DFT results

Formula  Symmetry  Case  Method  Remark  Result  observed
scandium gallium aluminum oxide ScGa2AlO6  R-3, No. 148  ordered, space group R-3, 100% unlike pairs  LDA  doubtful: it includes the strain energy of another functional's geometry  heat of formation -2.86 eV per atom  -
lutetium scandium silicide Lu2Sc2Si3  P-6m2, No. 187  at p = 4 GPa  PBEsol  -  cell volume per atom 23.2 Å^3/atom  -
TaWSSe3  P3m1  -2% uniaxial strain along [11-20]  r2SCAN  -  density of electronic states g(E) within roughly 0.2 eV on either side of the Fermi level 0.420 states/eV per atom  -
SiGe2N4  P2_1/m, No. 11  at p = 12 GPa  HSE06@PBE  -  calculated minimum direct band gap 5.075 eV  -
Mn-Ni-Mg-Ga compound Mn2Ni4MgGa  R-3m, No. 166  -  MACE-MPA-0 (machine-learned potential)  -  bulk modulus B 138 GPa  -
SiGe  R-3m, No. 166  -  r2SCAN  -  wavenumber of the lowest-lying optical phonon at the Brillouin zone centre (negative if imaginary) 83.77 cm⁻¹  -
gallium aluminum phosphide Ga2AlP3  P3m1, No. 156  -  GW (G0W0 from PBEsol)  -  calculated band gap 2.12 eV  -
SnAsO3  Fm-3m  -  PBEsol  -  crystal density 6.585 g/cm3; nearest-neighbor distance averaged over all atoms 2.073 angstrom; cell parameter a 7.870 angstrom; average of the 12 shortest interatomic distances from the Sn site 2.784 angstrom  -
sodium zinc hafnium oxide Na2ZnHfO4  C2/m, No. 12  sheared by +2.4% between the [010] and [100] axes  PBEsol  -  nearest-neighbor distance averaged over all atoms 2.166 angstrom; shortest Zn–neighbor distance in the first coordination shell 2.104 angstrom; longest Zn–neighbour distance in the first coordination sphere 2.276 angstrom  -
L10 CoPt  P4/mmm  -  AM05  -  density of electronic states g(E) within roughly 0.2 eV on either side of the Fermi level 1.115 states/eV per atom; Fermi velocity averaged over the Fermi surface 3.946 10⁵ m/s; DOS spin polarization near EF -61.59 %; largest on-site spin moment 1.814 Bohr magnetons  ordered moment 1.7 μB (for Co, on a powder)
In3P2As  Pmm2, No. 25  -  PBEsol+D3(BJ)  doubtful: the gap is so narrow that the bands may be crossed or inverted  calculated band gap 0.14 eV  -
calcium manganese nitride Ca2Mn2N  P4/mmm, No. 123  biaxial ε∥ = +0.5%, (001) plane  CHGNet 0.3.0 (machine-learned potential)  -  E_strain 0.192 meV atom⁻¹; mean in-plane stress σ∥ (positive = tensile) 0.394 GPa  -
NaLi2CuHfSe4  P-42m  -  PET-OMat-S (machine-learned potential)  -  C44 5.33 GPa  -
platinum palladium ruthenium silicide Pt2Pd3RuSi3  Pm, No. 6  -1.5% [100] uniaxial strain  r2SCAN  -  cell volume per atom 14.4 Å^3/atom  -
bismuth manganese indium oxide BiMn2InO6  R3, No. 146  -  RPBE  -  magnetization M 0.80 μ_B/atom  -
Co-Ni-Cu compound CoNiCu  I4mm, No. 107  +0.5% [110] uniaxial strain  PBEsol  -  mean strain normal to the load axis -0.186 %  -
La4Zr3O12  R-3  +0.8% biaxial strain in the (10-10) plane  PET-MAD-S 1.6 (machine-learned potential)  -  cell volume per atom 13.9 Å^3/atom  -
rock salt zirconium mononitride  -  ε = +1.5% along [001], all other strain components zero  optB88-vdW  -  density of electronic states g(E) within roughly 0.2 eV on either side of the Fermi level 0.345 states/eV per atom; Fermi velocity averaged over the Fermi surface 9.884 10⁵ m/s; E_strain 4.456 meV atom⁻¹; uniaxial stress σ (positive in tension) 7.357 GPa  -
Ta-W compound TaW2  I4/mmm, No. 139  -  PBE  -  cell volume per atom 16.6 Å^3/atom  -
MgSn2TeO6  Fm-3m, No. 225  -  SevenNet-l3i5 (machine-learned potential)  -  wavenumber of the lowest-lying optical phonon at the Brillouin zone centre (negative if imaginary) -182.4 cm⁻¹  -
CoCaCr4O8  F-43m  -  LDA+U  not the ground state  magnetization M 1.07 μ_B/atom  -
indium aluminum phosphide In5Al3P8  R3m, No. 160  ordered, space group R3m, 38% unlike pairs  SevenNet-0 (machine-learned potential)  -  cell volume per atom 24.2 Å^3/atom  -
2H-tungsten diselenide  -  biaxial ε∥ = -0.75%, (0001) plane  PET-MAD-S 1.6+D3(BJ) (machine-learned potential)  without LO-TO splitting  highest phonon wavenumber at q = 0 (without LO–TO splitting) 315 cm⁻¹  unstrained WSe2 (P63/mmc): highest zone-centre phonon 310 cm⁻¹ (resonant Raman scattering)
lonsdaleite silicon  -  -  GW (G0W0 from PBE)  -  calculated minimum direct band gap 1.607 eV  Si (Fd-3m): smallest direct gap 3.37 eV (0 K, at Gamma point)
KTO (KTaO3)  Pnma, No. 62  -  LDA  -  heat of formation -2.88 eV per atom  KTaO3 (perovskite, Pm-3m): formation enthalpy -2.919 eV/atom (powder, calorimetry)
InSn  Pm-3m  -  rev-vdW-DF2  -  density of electronic states g(E) within roughly 0.2 eV on either side of the Fermi level 0.551 states/eV per atom; Fermi velocity averaged over the Fermi surface 12.52 10⁵ m/s  -
wurtzite zinc(II) selenide  P6_3mc, No. 186  under biaxial strain of +3% in the (0001) plane, other dimensions fixed  PET-MAD-S 1.6 (machine-learned potential)  -  E_strain 17.27 meV atom⁻¹; mean in-plane stress σ∥ (positive = tensile) 3.802 GPa  -
cesium lithium indium iodide Cs2LiInI6  P4/mmm, No. 123  -  PET-MAD-S 1.6 (machine-learned potential)  -  heat of formation -1.36 eV per atom  -
simple cubic Se  Pm-3m  at 4.5 GPa  PBEsol  -  bulk modulus B 102 GPa  Se (phase not stated) at ambient pressure: bulk modulus 9.1 GPa (measurement temperature between 1 and 300 K)
wurtzite beryllia  P6_3mc, No. 186  +3% [0001] uniaxial strain  PBEsol  -  cell volume per atom 7.0 Å^3/atom  unstrained BeO (P63mc): volume 6.90 Å³/atom (diffraction)
Ga4As3P  P-43m, No. 215  lattice fixed to that of In4As3P  PET-OMat-S+D3(BJ) (machine-learned potential)  without LO-TO splitting  highest phonon wavenumber at q = 0 (without LO–TO splitting) 245 cm⁻¹  -
Cr-Ni compound CrNi4  I4/m, No. 87  lattice fixed to that of NbNi4  LDA  -  magnetization M 0.00 μ_B/atom  -